First-principles data

BaRh6P4 (P-6m2, No. 187) | r2SCAN meta-GGA | density 8.95 g/cm³ | energy above competing phases 196 meV/atom | cohesive energy 5.15 eV/atom | states at Fermi level 0.48 per eV per atom
Ba2ScVO6 (Fm-3m, No. 225) | r2SCAN meta-GGA | electronic permittivity 5.86 | lowest optical vibration at Γ 27 cm⁻¹ | highest vibration at Γ, with the longitudinal shift 755 cm⁻¹ | mean frequency of the polar vibrations 27 cm⁻¹
zinc-blende MgS, element: Mg | r2SCAN, with a core hole | mean Mg 2p3/2 binding energy with a core hole 48.73 eV | range of the Mg 2p3/2 binding energies over the sites 0.00 eV
LiBF4 (Cmcm, No. 63) | r2SCAN meta-GGA | density 2.53 g/cm³ | energy above competing phases 8 meV/atom | cohesive energy 5.05 eV/atom; vs measured: LiBF4 (orthorhombic): density = 1.967 g/cm³
K3Ag3N2 (R-3m, No. 166) | r2SCAN meta-GGA | energy of formation 0.21 eV/atom
Ta2PdS6 (C2/m, No. 12) | vdW-DF3-opt2 | volume 19.2 Å³/atom; vs measured: volume = 19.25 Å³/atom (diffraction)
Hg8Sb3O4F15 (P-1, No. 2) | HSE06 hybrid DFT | calculated band gap 3.21 eV
SbAsO4 (P21/m, No. 11) | r2SCAN, of the electrons alone, at long wavelengths | refractive index 1.938 | birefringence 0.271
beta-InSe (P63/mmc, No. 194) | r2SCAN meta-GGA | hole mass in the heaviest direction 1.70 mₑ | holes' distance to the next band at their edge 1.14 eV | electrons' least distance to the next band, among the states near their edge 1.14 eV | holes' least distance to the next band, among the states near their edge 0.98 eV | mean electron mass within the layers in r2SCAN 0.15 mₑ; vs measured: InSe (hexagonal): hole mass = 0.5 m_e (in the basal plane)
Al2GeI8 (C2/m, No. 12) | r2SCAN, averaged at 300 K | mean hole mass 1.98 mₑ
Sr2YbPt2 (P-3m1, No. 164) | DFT (PBE) | net moment 0.00 μB/atom
CoSbSe (Pmn21) | r2SCAN+rVV10 | density 7.84 g/cm³ | energy above competing phases -63 meV/atom | cohesive energy 3.82 eV/atom | states at Fermi level 0.12 per eV per atom; vs measured: CoSbSe (marcasite type, Pnnm): density = 7.68 g/cm³ (298 K, X-ray density)
TiWB4 (Immm, No. 71) | r2SCAN meta-GGA | density 8.90 g/cm³ | energy above competing phases 89 meV/atom | cohesive energy 6.87 eV/atom | states at Fermi level 0.30 per eV per atom
Zn(SeCN)2 (Fdd2, No. 43) | r2SCAN, of the electrons alone, at long wavelengths | refractive index 1.603 | birefringence 0.244
Na2PdBr4 (C2/m) | DD-r2SCANH with spin-orbit coupling | calculated band gap 3.41 eV
Nb2BN (Cmcm, No. 63) | PBEsol, at 300 K with vibrations | volume at 300 K with vibrations by PBEsol 10.94 Å³ per atom
PbGe5Te6 (P3m1) | r2SCAN+rVV10 | density 6.54 g/cm³ | energy above competing phases 39 meV/atom | cohesive energy 3.30 eV/atom
VO2F (Pna21, No. 33) | r2SCAN+rVV10 | static permittivity 30.0
orthorhombic TlF (Pbcm, No. 57) | r2SCAN meta-GGA | density 8.47 g/cm³ | energy above competing phases -229 meV/atom; vs measured: density = 8.36 g/cm³ (293 K)
Tl2SrO2 (P-3m1) | HSE06 hybrid DFT | calculated band gap 2.48 eV
NiPdAs (P-62m, No. 189) | r2SCAN meta-GGA | energy of formation -0.31 eV/atom
BaAgSb (P63/mmc, No. 194) | HSE06 hybrid DFT | calculated band gap 0.53 eV
Na2Si2O5 (R32) | r2SCAN meta-GGA | energy of formation -2.66 eV/atom; vs measured: Na2Si2O5 (SOL-A): formation enthalpy = -590.36 kcal/mol (298 K)
PdP2O6 (Pmna) | r2SCAN meta-GGA | density 3.59 g/cm³ | energy above competing phases -44 meV/atom | cohesive energy 4.97 eV/atom